Calculated properties

## fluorite-type In$_{2}$Au, +3% biaxial strain in the (111) plane
PBEsol results
lowest optical phonon at the zone centre (negative if imaginary): 102.9 cm⁻¹
resistivity from phonons at 300 K (in the basal plane): 8.212 μΩ cm
resistivity from phonons at 300 K (along c): 8.246 μΩ cm
electron-phonon coupling constant λ: 0.400
electrons' mean free path at 300 K: 14.71 nm
expt.: unstrained In2Au (Fm-3m): resistivity 6.3 μΩ cm (273 K)

## zinc blende InP [F$\bar{4}$3m], at 4 GPa
GFN1-xTB (tight binding) results
volume: 25.3 Å³/atom
expt.: InP (F-43m) at ambient pressure: volume 25.03 Å³/atom (diffraction)